When tetragonal indium monosulfide (InS) [I4/mmm] is calculated with r²SCAN (remark: has imaginary modes; without LO-TO splitting), the highest Γ-point phonon frequency is 301 cm^-1. Experimentally, InS (Pnnm) has a highest zone-centre phonon of 317.6 cm⁻¹ (single crystal, 300 K, Raman scattering).
We ran r2SCAN+rVV10 on monoclinic C5H12ClNO2 [P2_1] (remark: without LO-TO splitting) and found that its highest Γ-point phonon frequency is 3264 cm^-1.
When O1-CoO2 [P-3m1] is calculated with r2SCAN+U+rVV10 (remark: without LO-TO splitting), the highest Γ-point phonon frequency is 602 cm^-1.
We ran r2SCAN+U on Ni3Ti3Te2O16 [Cm] (remark: without LO-TO splitting) and found that its highest Γ-point phonon frequency is 772 cm^-1.
When monoclinic Pd3NiSi4 [P2_1/m] is calculated with r²SCAN (remark: without LO-TO splitting), the highest Γ-point phonon frequency is 408 cm^-1.
When monoclinic ZnIO4H [Cc] is calculated with r2SCAN+rVV10 (remark: without LO-TO splitting), the highest Γ-point phonon frequency is 3672 cm^-1.
We ran r2SCAN+rVV10 on tetragonal BiGe5Te4 [I4/mmm] (remark: has imaginary modes; without LO-TO splitting) and found that its highest Γ-point phonon frequency is 131 cm^-1.
When triclinic SrV2P4O14 [P-1] is calculated with r2SCAN+U (remark: without LO-TO splitting), the highest Γ-point phonon frequency is 1250 cm^-1.
When PbCl2-type barium bromide is calculated with r2SCAN+rVV10 (remark: without LO-TO splitting), the highest Γ-point phonon frequency is 137 cm^-1.
We ran r²SCAN on rock-salt LiCl [Fm-3m] (remark: without LO-TO splitting) and found that its highest Γ-point phonon frequency is 192 cm^-1. In experiments on LiCl (Fm-3m), the highest zone-centre phonon is 201 cm⁻¹ (film, far-infrared transmission).
When Cs3AuO [P63/mmc] is calculated with r2SCAN+rVV10 (remark: without LO-TO splitting), the highest Γ-point phonon frequency is 337 cm^-1.
When CuRhO2 [P63/mmc] is calculated with r²SCAN (remark: without LO-TO splitting), the highest Γ-point phonon frequency is 699 cm^-1.
We ran r²SCAN on CmCl3 [P63/m] (remark: without LO-TO splitting) and found that its highest Γ-point phonon frequency is 263 cm^-1.
We ran r²SCAN on Cu2O [Fd-3m] (remark: has imaginary modes; without LO-TO splitting) and found that its highest Γ-point phonon frequency is 690 cm^-1. As measured, Cu2O (Pn-3m) has a highest zone-centre phonon of 79 meV (Γ4- (Γ15-) mode).
When monoclinic GaBi3O6 [P2_1/c] is calculated with r²SCAN (remark: has imaginary modes; without LO-TO splitting), the highest Γ-point phonon frequency is 557 cm^-1.
We ran r²SCAN on orthorhombic VSc3O7 [C222_1] (remark: has imaginary modes; without LO-TO splitting) and found that its highest Γ-point phonon frequency is 899 cm^-1.
We ran r²SCAN on arsenopyrite-type RuSbTe [P2_1/c] (remark: without LO-TO splitting) and found that its highest Γ-point phonon frequency is 253 cm^-1.
When trigonal CaZn2B2O6 [P-3] is calculated with r2SCAN+rVV10 (remark: without LO-TO splitting), the highest Γ-point phonon frequency is 1262 cm^-1.
When CaYAgSe2S [Cmcm] is calculated with r²SCAN (remark: has imaginary modes; without LO-TO splitting), the highest Γ-point phonon frequency is 250 cm^-1.
When hexagonal niobium arsenide (NbAs) [P-6m2] is calculated with r²SCAN (remark: without LO-TO splitting), the highest Γ-point phonon frequency is 265 cm^-1. Measurements on NbAs (non-centrosymmetric body-centred tetragonal (NbAs type), I41md) find a highest zone-centre phonon of 268.2 cm⁻¹ (single crystal, 300 K, polarized micro-Raman).
When 1T-SiTe2 [P-3m1] is calculated with r2SCAN+rVV10 (remark: without LO-TO splitting), the highest Γ-point phonon frequency is 327 cm^-1.
We ran r²SCAN on rhombohedral MgCu2O4 [R3m] (remark: without LO-TO splitting) and found that its highest Γ-point phonon frequency is 671 cm^-1.
We ran r²SCAN on rhombohedral Sn4Ni3 [R-3m] (remark: without LO-TO splitting) and found that its highest Γ-point phonon frequency is 237 cm^-1.
When L11 PtCu [R-3m] is calculated with r²SCAN (remark: without LO-TO splitting), the highest Γ-point phonon frequency is 240 cm^-1.